First-principles data

| compound | symmetry | case | functional | remark | result | experiment |
|---|---|---|---|---|---|---|
| CuAl4 | Ccce | - | PBE | - | density of states within about 0.2 eV of the Fermi energy 0.330 states/eV per atom | - |
| BST 50/50 (BaSrTi2O6) | Cm | +3% (001) biaxial strain | rigid-ion Morse (force field) | doubtful | energy difference ΔE with respect to the unstrained lattice 14.77 meV/atom; average in-plane stress (tensile positive) 6.055 GPa | - |
| half-Heusler HfPtGe | F-43m | - | PBEsol | - | hole effective mass mh* harmonically averaged over directions 0.323 m₀; modulus of rigidity (Hill average) 66.23 GPa; Young's modulus (Voigt–Reuss–Hill average) 175.2 GPa; C11 227.3 GPa; C12 132.9 GPa | - |
| Mg2Zn2Se3Te | Pm | - | PBEsol | - | heat of formation -0.85 eV atom⁻¹ | - |
| Y2Pd2SiTe | R3m | - | LAK | - | me* 0.43 m₀ | - |
| Zn2SeTe | P3m1 | +3% uniaxial strain along [0001], other dimensions held | Stillinger-Weber (force field) | - | lowest zone-center optical phonon frequency (negative if imaginary) 75.52 cm^-1 | - |
| Ti | Im-3m | - | LAK | - | density of states within about 0.2 eV of the Fermi energy 1.038 states/eV per atom; average electron speed at the Fermi level 3.481 10⁵ m/s; DOS spin polarization near EF 11.70 %; C11 122.1 GPa; C12 80.23 GPa; C44 -16.24 GPa | - |
| MgZn7S6Se2 | P3m1 | -1.5% biaxial strain in the (0001) plane | r²SCAN | - | atomic volume 20.3 A^3/atom | - |
| Mo3ZrNb2N6 | P3m1 | - | PET-OMat-S (machine-learned potential) | - | heat of formation -0.70 eV atom⁻¹ | - |
| CuAu-type InGaAs2 | - | -0.75% (001) biaxial strain | vdW-DF-C09 | - | atomic volume 25.9 A^3/atom | - |
| AuTlSe2 | I-4m2 | - | PBEsol | - | atomic volume 24.4 A^3/atom | - |
| CuMnAs | Pmm2 | +0.5% (001) biaxial strain | PBEsol | - | lattice constant a 3.643 Å; b-axis length 3.761 Å; lattice parameter c 6.024 Å; crystal density 7.782 g/cm3; mean NN distance 2.442 Å; shortest As–neighbor distance in the first coordination shell 2.418 Å | - |
| Ge3Hf3N8 | Pm | - | PET-OMat-S (machine-learned potential) | - | atomic volume 14.8 A^3/atom | - |
| AsSbS3 | - | two-dimensional crystal | PBEsol | - | mean NN distance 2.594 Å; thickness d from the bottommost to the topmost atom 6.282 Å; lattice constant a 3.720 Å; average of the 6 shortest interatomic distances from the As site 2.601 Å | - |
| Pt3Cd3Ga2 | Pmm2 | - | PET-OMat-S (machine-learned potential) | - | atomic volume 18.1 A^3/atom | - |
| Sc4AlGaN6 | P4/nmm | (100)-plane biaxial strain: +1.5%, cell clamped out of plane | PET-OMAD-S (machine-learned potential) | - | energy difference ΔE with respect to the unstrained lattice 7.373 meV/atom; average in-plane stress (tensile positive) 7.266 GPa | - |
| In3P2Sb | Imm2 | - | r2SCAN+rVV10 | doubtful: it includes the strain energy of another functional's geometry | heat of formation -0.27 eV atom⁻¹ | - |
| Nb3Mo3Al2 | Pmm2 | - | PBE | - | density of states within about 0.2 eV of the Fermi energy 0.949 states/eV per atom | - |
| Cd2SSe | P-4m2 | in the unit cell of Hg2SSe | PBEsol | - | mean NN distance 2.585 Å; average of the 4 shortest interatomic distances from the Cd site 2.606 Å | - |
| LiPb | P-6m2 | - | PET-MAD-S 1.6 (machine-learned potential) | - | heat of formation -0.27 eV atom⁻¹ | LiPb (ζ): formation enthalpy -61.2 kJ/mol |
| CdZn2Te3 | P3m1 | - | PET-OMAD-S (machine-learned potential) | - | K0 45 GPa | - |
| Nb2W2CN | P4mm | - | PBEsol | - | crystal density 12.81 g/cm3; mean NN distance 2.157 Å; lattice constant a 3.117 Å; lattice parameter c 7.730 Å; avg. 1NN shell distance (W site) 2.129 Å | - |
| ZnHgSeTe | Pmm2 | - | PBE | - | atomic volume 30.0 A^3/atom | - |
| EuSrVO4 | I4mm | under uniaxial strain of -2% in the [100] direction | PBEsol | - | maximum spin magnetic moment on a single atom 6.417 μ_B; energy difference ΔE with respect to the unstrained lattice 4.309 meV/atom; axial stress under uniaxial loading (tensile positive) -5.367 GPa | - |
| baddeleyite-type titanium(IV) oxide | - | -0.5% (010) biaxial strain | revPBE | - | atomic volume 10.1 A^3/atom | unstrained TiO2 (P21/c): volume 8.68 Å³/atom (diffraction) |
| GeSiO4 | P-6m2 | - | PBEsol | - | heat of formation -2.22 eV atom⁻¹ | - |
| LaYTa2O8 | C2 | - | PBE0@PBE | - | calculated energy band gap 6.67 eV | - |
| hcp indium metal | - | - | MACE-MPA-0 (machine-learned potential) | - | atomic volume 27.4 A^3/atom | In (I4/mmm): volume 26.14 Å³/atom (diffraction) |
| Ca3PF3 | Pm-3m | - | SevenNet-0 (machine-learned potential) | - | lowest zone-center optical phonon frequency (negative if imaginary) -96.59 cm^-1 | - |
| Sc2InYN4 | P2/m | - | PET-OMat-S (machine-learned potential) | without LO-TO splitting | highest-frequency Γ mode without LO–TO splitting 593 cm^-1 | - |
| Sn2W2S7Se | Pm | - | LDA | - | calculated energy band gap 0.00 eV | - |
| InBa2NbO6 | P4/mmm | at 4.5 GPa | rSCAN | - | calculated energy band gap 0.28 eV | - |